Calculations on Mg4Te3S in Amm2 with HSE yield a mean atomic volume of 32 Å³/atom.
Calculations on Hf4C2SbAs in P-6m2 with PET-MAD-S 1.6 (machine-learned potential) yield a mean atomic volume of 16 Å³/atom.
Calculations on Mg2FeGa3 intermetallic in P63/mmc with r²SCAN (remark: doubtful) yield a mean atomic volume of 16 Å³/atom.
With GFN1-xTB (tight binding), we obtain for niobium nickel sulfide (Nb2NiS4) in P-1 a mean atomic volume of 16 Å³/atom.
Calculations on NbMo2Al12 intermetallic in Cm with SevenNet-l3i5 (machine-learned potential) yield a mean atomic volume of 16 Å³/atom.
With rVV10, we obtain for Ga2TeSe in Pnma a mean atomic volume of 29 Å³/atom.
Calculations on Rb2TeBr4I2 in I4/m with PET-MAD-S 1.6 (machine-learned potential) yield a mean atomic volume of 39 Å³/atom.
Calculations on RhAsTe in P213 with AM05 yield a mean atomic volume of 20 Å³/atom.
With GGA-PBEsol, we obtain for Ta3W4 in I4/mmm a mean atomic volume of 16 Å³/atom.
With GGA-PBEsol, we obtain for antimony oxysulfide in Cmc21 a mean atomic volume of 21 Å³/atom. Measurements on Sb2OS2 (P-1) find a volume of 21.36 Å³/atom (diffraction).
With PET-OMat-S (machine-learned potential), we obtain for Pt2AuZn in P4/mmm a mean atomic volume of 16 Å³/atom.
With HSE12s, we obtain for Hf3Pd2Al3 intermetallic in P-62m a mean atomic volume of 18 Å³/atom.
Calculations on Ag3Au2In in P1 with GGA-PBEsol yield a mean atomic volume of 17 Å³/atom.
Calculations on MgGa2Se3Te in C2 with HSE yield a mean atomic volume of 27 Å³/atom.
With PET-MAD-S 1.6 (machine-learned potential), we obtain for tin lead fluoride (Sn3PbF12) in P4/mmm a mean atomic volume of 22 Å³/atom.
With r²SCAN, we obtain for Nb8B3C in C2/m a mean atomic volume of 15 Å³/atom.
Calculations on Fe2Rh4Pt3 intermetallic in C2/m with GGA-PBEsol (remark: not the ground state) yield a mean atomic volume of 14 Å³/atom.
With PET-OMat-S (machine-learned potential), we obtain for SrCu4Ga4 intermetallic in I4/m a mean atomic volume of 18 Å³/atom.
With rev-vdW-DF2, we obtain for Bi2Sb2STe5 in Cm a mean atomic volume of 32 Å³/atom.
Calculations on rubidium silver selenide (RbAg3Se2) in C2/m with MACE-MPA-0 (machine-learned potential) yield a mean atomic volume of 26 Å³/atom. Experiment gives it a volume of 24.75 Å³/atom (diffraction).
With HSE, we obtain for Al3Ga3PAs2Sb3 in Cm a mean atomic volume of 25 Å³/atom.
With GGA-PBEsol, we obtain for vanadium carbide (V3C2) in P4/mbm a mean atomic volume of 9 Å³/atom.
Calculations on titanium tin sulfide (TiSnS4) in P21/c with PET-OMAD-S (machine-learned potential) yield a mean atomic volume of 19 Å³/atom.
With r²SCAN, we obtain for MgZn7SeTe7 in Pmm2 a mean atomic volume of 28 Å³/atom.
Calculations on germanium diselenide in P41212 with HSE yield a mean atomic volume of 28 Å³/atom.
Calculations on GeSc2Te4 in I-4m2 with GGA-PBEsol (remark: doubtful: it relaxed to a cell whose proportions differ from the given one's by over 8%) yield a mean atomic volume of 28 Å³/atom.
Calculations on AlIn3SbTe3 in Immm with GGA-PBEsol yield a mean atomic volume of 28 Å³/atom.
With r²SCAN, we obtain for CdSn8 intermetallic in I4/mmm a mean atomic volume of 27 Å³/atom.
Calculations on YScMn2CSi2 in Cm with PET-OMat-S (machine-learned potential) yield a mean atomic volume of 15 Å³/atom.
Calculations on CaHfSb2 in R-3m with r²SCAN yield a mean atomic volume of 28 Å³/atom.
Calculations on Gd2Bi2S3O3 in Cm with GGA-PBEsol yield a mean atomic volume of 22 Å³/atom.
Calculations on vanadium(III) chloride in P-31m with r²SCAN+D3(BJ) yield a mean atomic volume of 23 Å³/atom. In the lab, VCl3 (R-3) shows a volume of 22.62 Å³/atom (diffraction).